CoSb2O6 (space group P-31m, no. 162); r2SCAN+U; calculated least direct gap: 2.52 eV [lab value: CoSb2O6 (P42/mnm): optical gap = 1.82 eV (powder, UV-visible spectroscopy)]
Fe3Co5 (space group P-4m2, no. 115); r2SCAN+rVV10; largest atomic moment: 2.89 μB; magnetisation: 2.34 T; size of the spin polarisation at Fermi level: 64 %; lead of parallel spins over the best other order: 171 meV per magnetic atom
Ta3B2 (space group P4/mbm, no. 127); DFT (PBE); density: 14.75 g/cm³; energy above competing phases: -22 meV/atom; cohesive energy: 8.06 eV/atom; states at Fermi level: 0.26 per eV per atom [lab value: density = 15.01 g/cm³ (D5a, tetragonal)]
WSi2N4 (space group P63/mmc); r2SCAN+rVV10; calculated band gap: 2.14 eV
BiSF (space group R3m, no. 160); HSE06+D3; volume: 20.8 Å³ per atom
Cu2Al4Te7 (space group C2, no. 5); r2SCAN+rVV10; volume: 28.7 Å³ per atom
PbTcO3 (space group R-3c); r2SCAN meta-GGA; largest atomic moment: 1.53 μB; magnetisation: 0.00 T; lead of parallel spins over the best other order: -315.4 meV per magnetic atom
Hf2ReFe (space group Fm-3m, no. 225); r2SCAN meta-GGA; volume: 16.9 Å³ per atom
VFe2B2 (space group Pmm2, no. 25); r2SCAN meta-GGA (remark: the magnetic order is undecided); largest atomic moment: 2.78 μB; magnetisation: 0.00 T; size of the spin polarisation at Fermi level: 0.0 %; lead of parallel spins over the best other order: -2 meV per magnetic atom
KHg4 (space group Cmcm, no. 63); r2SCAN meta-GGA; density: 9.15 g/cm³; energy above competing phases: 68 meV/atom; cohesive energy: 0.70 eV/atom; states at Fermi level: 0.35 per eV per atom
Li6Ni13Si6O32 (space group C2/m, no. 12); r2SCAN+U (remark: the magnetic order is undecided); net moment: 0.32 μB per atom
MnSn2Te3 (space group P4/nmm, no. 129); r2SCAN+rVV10; largest atomic moment: 4.22 μB; magnetisation: 0.00 T; lead of parallel spins over the best other order: -305 meV per magnetic atom
LiSr4Al3N6 (space group Im-3m); HSE06 hybrid DFT; calculated least direct gap: 1.35 eV
SrAuSi3 (space group I4mm); DFT (PBE); volume: 19.7 Å³ per atom
CeCr2Si2C (space group P4/mmm, no. 123); DFT (PBE); density: 6.21 g/cm³; energy above competing phases: -80 meV/atom; cohesive energy: 5.42 eV/atom; states at Fermi level: 0.86 per eV per atom
Tl2Zn3Se4 (space group Ibam); r2SCAN meta-GGA; net moment: 0.00 μB per atom
Be3As2 (space group P42/nmc); r2SCAN+rVV10; strongest infrared line: 341 cm⁻¹; strength of the strongest infrared line: 1563 km/mol per formula unit; strength per volume of all the infrared lines: 50.03 km/mol per Å³; share of the strongest infrared line in the strength of all: 42 %; highest vibration at Γ, without the longitudinal shift: 615 cm⁻¹
Ba3Al8 (space group Immm, no. 71); DFT (PBE); calculated band gap: 0.00 eV
Ca3Rh8B6 (space group Fmmm, no. 69); r2SCAN meta-GGA; net moment: 0.00 μB per atom
rock-salt AgBr (space group Fm-3m); AFQMC on cohesion (against r2SCAN); correction by AFQMC to the cohesive energy: 0.09 eV per atom
Rb2FeVO5 (space group P21, no. 4); r2SCAN meta-GGA; net moment: 0.00 μB per atom
CsCuS (space group P63/mmc, no. 194); r2SCAN+rVV10; net moment: 0.00 μB per atom
V5Se4 (space group I4/m, no. 87); r2SCAN meta-GGA; energy of formation: -0.87 eV per atom
Ag2HfCl4F2 (space group Fmmm, no. 69); r2SCAN meta-GGA; energy of formation: -1.91 eV per atom